Calculated properties

Ba2ScAuSe6 in Fm-3m
functional: MACE-MPA-0 (machine-learned potential)
remark: without LO-TO splitting
top optical phonon: 222 cm-1

NiPtNb$_{2}$ in P2$_{1}$/m, monoclinic
functional: PET-OMat-S (machine-learned potential)
shear modulus (Hill average): 75.67 GPa
Young's modulus (Hill average): 201.1 GPa
Poisson's ratio (Hill average): 0.329
longitudinal speed of sound in a polycrystal: 5.034 km/s
transverse speed of sound in a polycrystal: 2.543 km/s
elastic Debye temperature: 339.7 K

SrCa2MoN4 in Pmn21, at 4 GPa
functional: hybrid DFT (HSE06)
density: 4.482 g/cm³
mean distance to the nearest neighbour: 2.062 Å
shortest distance from Sr to its first shell of neighbours: 2.548 Å
longest distance from Sr to its first shell of neighbours: 2.778 Å
change in volume: -15.12 %

Ni5FeCo4 in P4/mmm
functional: PBEsol+DMFT
largest lasting moment of a d shell in the paramagnet: 2.422 μB
largest instantaneous moment of a d shell: 2.679 μB

MnLiSbO in Pmma, orthorhombic
functional: DFT (r2SCAN)
energy of formation: -1.24 eV/atom

CuAsSe4 in C2/m
functional: hybrid DFT (HSE06)
remark: doubtful: it includes the strain energy of another functional's geometry
energy of formation: 0.13 eV/atom

Al$_{3}$GaNb$_{2}$ in R$\bar{3}$m, rhombohedral
functional: HSE03
theoretical band gap: 0.00 eV

Ir$_{3}$RbO$_{6}$ in C2/m, monoclinic
functional: DFT (PBEsol)
density: 7.696 g/cm³
mean distance to the nearest neighbour: 2.115 Å
lattice constant a: 5.442 Å
lattice constant b: 9.426 Å
lattice constant c: 6.630 Å
β of the conventional cell: 105.9 °

TiSn$_{2}$Se$_{5}$Te in P3m1, trigonal
functional: hybrid DFT (HSE06)
density of states within about 0.2 eV of the Fermi level: 0.132 states/eV per atom

Co$_{3}$Si in P6$_{3}$/mmc, hexagonal
functional: DFT (PBEsol)
volume: 10.1 Å³/atom

BiPTe$_{2}$S$_{4}$ in P1, triclinic, at 2 GPa
functional: ωB97X
remark: doubtful: the cells may differ in a second way, such as a distortion that only some of them made, so their differences needn't come from the stated change
theoretical band gap: 5.66 eV

magnesium silicide (Mg$_{2}$Si) in Fm$\bar{3}$m, cubic, +2.4% uniaxial strain along [111], other dimensions held
functional: optB88-vdW
theoretical band gap: 0.24 eV
lab value: unstrained Mg2Si (Fm-3m): band gap = 0.78 eV (optical indirect gap)

InCuRhZr in F$\bar{4}$3m, cubic
functional: MGGAC
density of states within about 0.2 eV of the Fermi level: 0.710 states/eV per atom
mean Fermi velocity: 3.614 10⁵ m/s

SnTl$_{2}$F$_{2}$Cl$_{4}$ in C2/m, monoclinic, +2% biaxial strain in the (001) plane, other dimensions held
functional: r2SCAN+rVV10
hole mass (harmonic mean over directions): 0.811 m_e
energy relative to the unstrained cell: 1.384 meV/atom
mean in-plane stress, positive in tension: 0.717 GPa

V3S5Se in P3m1
functional: optB86b-vdW+SOC
net moment: 0.26 μB/atom

Cu$_{2}$ScYO$_{2}$Se$_{2}$ in P4mm, tetragonal
functional: hybrid DFT (HSE06)
theoretical band gap: 2.24 eV